First-principles data

formula & space group & case & functional & remark & result & experiment \\
\hline
tetragonal InRh$_2$Mn & No. 123 & - & LAK & - & net magnetic moment μ 1.17 Bohr magnetons per atom & - \\
rhombohedral MnLa$_2$CdO$_6$ & No. 146 & R3 order with 71% unlike pairs & PBEsol+DMFT & - & maximum long-time d-shell magnetic moment in the paramagnetic phase 2.968 μ_B; max. d-shell μ$_{inst}$ 3.168 μ_B & - \\
MgSnN2 & R-3m & - & r²SCAN & - & θ$_D$ from the mean sound velocity 667.3 K & - \\
zinc-blende InSb & F-43m & - & SG4 & - & formation enthalpy -0.01 eV atom⁻¹ & formation enthalpy = -30.5 kJ/mol \\
orthorhombic Mn$_4$SSe$_3$ & No. 38 & - & r²SCAN & not the ground state & atomic volume 25.1 Å³/atom & - \\
monoclinic Co$_7$K$_4$O$_{16}$ & No. 4 & - & PBEsol+SOC & - & net magnetic moment μ 0.41 Bohr magnetons per atom & - \\
rhombohedral NiAuF$_6$ & No. 148 & - & r²SCAN & - & unit-cell edge length a 4.979 angstrom; lattice constant c 13.85 angstrom; density 6.194 g/cm³; average distance from each atom to its closest neighbor 1.944 angstrom & - \\
Nb2CrB6 & P6/mmm & on the lattice of V2CrB6 & MS-PBEl & - & density of states N(E) averaged over approximately E$_F$ ± 0.2 eV 0.259 states/eV per atom; spin polarization near the Fermi level -5.27 %; highest spin magnetic moment among all atomic sites 1.457 μ_B & - \\
rhombohedral Co$_2$SSe$_2$ & No. 166 & - & HSE & - & calculated VBM–CBM gap 0.00 eV & - \\
monoclinic Be$_3$Cd$_5$S$_7$Te & No. 8 & -1% uniaxial strain along [010] & GGA-PBEsol & - & average electron effective mass 0.19 m₀ & - \\
monoclinic Bi$_2$NaLiSe$_4$ & No. 10 & - & GGA-PBEsol & - & average electron effective mass 0.17 m₀ & - \\
trigonal Pb$_3$Si$_5$C$_6$Ge$_2$ & No. 156 & - & HSE & - & calculated VBM–CBM gap 0.00 eV & - \\
C15 Cr$_2$Zr & No. 227 & - & r²SCAN+rVV10 & - & atomic volume 14.8 Å³/atom & volume = 15.65 Å³/atom (diffraction) \\
Fe2PtPdNi4 & P4/mmm & - & EAM (force field) & without LO-TO splitting & highest Γ-point phonon frequency 277 cm⁻¹ & - \\
cubic SnAlFe$_6$C$_2$ & No. 225 & - & MACE-MPA-0 (machine-learned potential) & without LO-TO splitting & highest Γ-point phonon frequency 584 cm⁻¹ & - \\
rhombohedral Cr$_9$W$_4$ & No. 166 & -0.8% biaxial strain in the (0001) plane & r²SCAN & - & relative change in the (0001) interplanar spacing 0.644 % & - \\
monoclinic Ga$_2$InSe$_4$ & No. 6 & - & r²SCAN+D3(BJ) & - & calculated VBM–CBM gap 0.00 eV & - \\
orthorhombic Ge$_3$Pb$_5$ & No. 42 & - & r²SCAN & - & density of states N(E) averaged over approximately E$_F$ ± 0.2 eV 0.217 states/eV per atom & - \\
orthorhombic AlCuNiIr & No. 47 & - & GGA-PBEsol & - & formation enthalpy -0.38 eV atom⁻¹ & - \\
tetragonal Pt$_9$Ti$_2$Mg & No. 123 & - & SOGGA & doubtful: it includes the strain energy of another functional's geometry & formation enthalpy -0.82 eV atom⁻¹ & - \\
C4H6Cl10Si4 & P-1 & - & DD-RSH-CAM & - & calculated VBM–CBM gap 8.51 eV & - \\
monoclinic AlGa$_2$AsSe$_3$ & No. 8 & - & SCAN+rVV10 & doubtful: it includes the strain energy of another functional's geometry & formation enthalpy -0.64 eV atom⁻¹ & - \\
orthorhombic Pt$_4$ZrHfTi$_2$La$_2$ & No. 21 & - & r²SCAN+SOC & - & atomic volume 22.0 Å³/atom & - \\
cubic TaS$_2$ (tantalum disulfide) & No. 205 & - & MACE-MPA-0 (machine-learned potential) & doubtful: it includes the strain energy of another functional's geometry & energy difference ΔE with respect to the P42/mnm phase 291.6 meV/atom & - \\
tetragonal PbGaAlZnLa & No. 99 & - & GGA-PBEsol & - & density of states N(E) averaged over approximately E$_F$ ± 0.4 eV 0.483 states/eV per atom & - \\
AsSe2 & R-3m & - & LDA & - & density of states N(E) averaged over approximately E$_F$ ± 0.2 eV 0.546 states/eV per atom & - \\
orthorhombic Cu$_3$Rh$_5$ & No. 65 & on the lattice of Pt5Cu3 & r²SCAN & - & bulk modulus 155 GPa & - \\
trigonal Ti$_2$WMoCo$_8$ & P3m1, trigonal & shear strain of +3.6% between the [0001] and [1$\bar{1}$00] directions & r²SCAN & doubtful & net magnetic moment μ 0.96 Bohr magnetons per atom & - \\
monoclinic SrCF & No. 12 & -4.5% biaxial strain in the (001) plane & HSEsol & - & calculated direct gap E$_g$,dir 5.247 eV & - \\
triclinic Cr$_{10}$WRe & No. 2 & +2% biaxial strain in the (001) plane & r²SCAN+rVV10 & - & density of states N(E) averaged over approximately E$_F$ ± 0.4 eV 0.775 states/eV per atom; E(ε) − E(0) 15.44 meV/atom; average of the two in-plane principal stresses (tension taken as positive) 9.970 GPa & - \\
rhombohedral Sr$_2$SiGeH$_{12}$ & No. 166 & +2.4% biaxial strain in the (0001) plane, other dimensions held & r²SCAN & doubtful & hole conductivity effective mass (directional harmonic mean) 0.768 m₀ & - \\
tetragonal TaTi$_4$Si$_5$ & No. 123 & - & GGA-PBEsol & - & reflectance at 589 nm 65.95 %; refractive index at 589 nm 2.228; extinction coefficient at 589 nm 3.969; refractive index at 193 nm 1.809; extinction coefficient at 193 nm 2.678 & - \\